First-principles data

| Formula | Symmetry | Case | Theory | Remark | Result | experimental value |
|---|---|---|---|---|---|---|
| Zr3P2S3 | P-62m, no. 189 | -0.5% uniaxial strain along [0001] | PET-OMAD-S (machine-learned potential) | - | strain-induced change in total energy 0.213 meV/atom; applied uniaxial stress (σ > 0 for tension) -0.685 GPa | - |
| aluminum tantalate | Cmc2_1, no. 36 | - | DFT-PBEsol | - | mass per unit volume 6.342 g/cm^3; ⟨d_NN⟩ 1.841 Å; unit-cell edge length a 3.624 Å; cell parameter along the b axis 15.95 Å; c 4.927 Å; mean bond length between the Al site and its 7 nearest neighbours 2.216 Å | AlTaO4 (alumotantite, Pbcn): density = 7.47 g/cm³ |
| PtK2F4 | I4/mmm, no. 139 | - | DFT-PBEsol | - | unit-cell edge length a 4.477 Å; c 12.46 Å; mass per unit volume 4.643 g/cm^3; ⟨d_NN⟩ 2.232 Å | - |
| monoclinic barium bismuthate | C2/m, no. 12 | - | DFT-r2SCAN | doubtful | shortest Ba–X distance (X in the first shell) 2.696 Å; maximum first-shell bond length around barium 2.837 Å | - |
| GaIn3Se3S | P3m1, no. 156 | -3% biaxial strain in the (0001) plane | PBE+D3(BJ) | - | strain perpendicular to the (0001) plane 1.768 % | - |
| Mo4S3Te5 | Pm | +3% biaxial strain in the (001) plane | PBE+D3(BJ) | - | unit-cell edge length a 6.263 Å; cell parameter along the b axis 3.437 Å; c 12.44 Å; mass per unit volume 6.938 g/cm^3; ⟨d_NN⟩ 2.572 Å; shortest Te–X distance (X in the first shell) 2.695 Å | - |
| In2NP | R3m | +2% biaxial strain in the (0001) plane, other dimensions held | DFT-PBE | - | strain-induced change in total energy 8.361 meV/atom; average in-plane stress (tensile positive) 3.187 GPa | - |
| cubic perovskite cesium manganese fluoride | - | on the lattice of CsCdF3 | DFT-HSE06 | - | computed band gap 4.63 eV | - |
| Ga2In2Se3Te | Cm, no. 8 | +1% biaxial strain in the (100) plane | PBE+D3(BJ) | - | maximum first-shell bond length around selenium 2.691 Å; strain perpendicular to the (100) plane -0.717 % | - |
| Bi2SSeTe | - | isolated sheet | HSE06@PBE | - | computed minimum direct energy gap 1.771 eV | - |
| CdI2-type zirconium diselenide | - | - | DFT-HSE06 | - | computed minimum direct energy gap 1.792 eV | smallest direct gap = 1.61 eV |
| NaAgO | I4/mmm | started as I4/mmm | HSE06@PBE | - | computed band gap 2.38 eV | - |
| TiWC | P3m1 | - | PET-OMat-S (machine-learned potential) | - | ΔH_f -0.50 eV/atom | - |
| ReMoS4 | - | isolated sheet | DFT-r2SCAN | doubtful: it includes the strain energy of another functional's geometry | ΔH_f -0.65 eV/atom | - |
| Zn5STe4 | R3m, no. 160 | - | Stillinger-Weber (force field) | - | modulus of rigidity (Hill average) 26.77 GPa; Hill-averaged Young's modulus 71.16 GPa; C11 115.6 GPa; C12 57.07 GPa; C13 45.32 GPa; C33 101.3 GPa | - |
| MgLaYO4 | I4mm | - | DFT-PBE | - | computed band gap 2.75 eV | - |
| NbScN2O | Cmmm, no. 65 | - | DFT-PBE | - | volume 16.5 Å³/atom | - |
| indium nitride | F-43m, no. 216 | - | GFN1-xTB (tight binding) | without LO-TO splitting | top zone-centre optical mode 425 cm⁻¹ | InN (F-43m): highest zone-centre phonon = 457 cm⁻¹ (film, Raman scattering) |
| SiGe | P3m1, no. 156 | - | GW (G₀W₀@PBEsol) | - | computed band gap 0.61 eV | Si0.5Ge0.5 (alloy, amorphous): optical gap = 1.43 eV (film, hydrogenated a-Si,Ge:H, about 50 at.% Ge, magnetron sputtered, Tauc plot) |
| ZnNaCO3F | P-6m2, no. 187 | at 4 GPa | mBJ | - | computed minimum direct energy gap 6.222 eV | - |
| Al3Sc4N7 | R3m, no. 160 | - | DFT-r2SCAN | - | mass per unit volume 4.221 g/cm^3; ⟨d_NN⟩ 2.143 Å; unit-cell edge length a 3.058 Å; c 52.30 Å | - |
| Sn2PtGd | P4/mmm, no. 123 | - | DFT-PBEsol | - | volume 21.5 Å³/atom | - |
| Sn4Ru6YLa | P6/mmm, no. 191 | - | DFT-r2SCAN | - | magnetization M 0.26 μB/atom | - |
| GeTeO4 | Cmmm, no. 65 | on the lattice of SnTeO4 | PBE0@PBE | - | computed band gap 1.70 eV | - |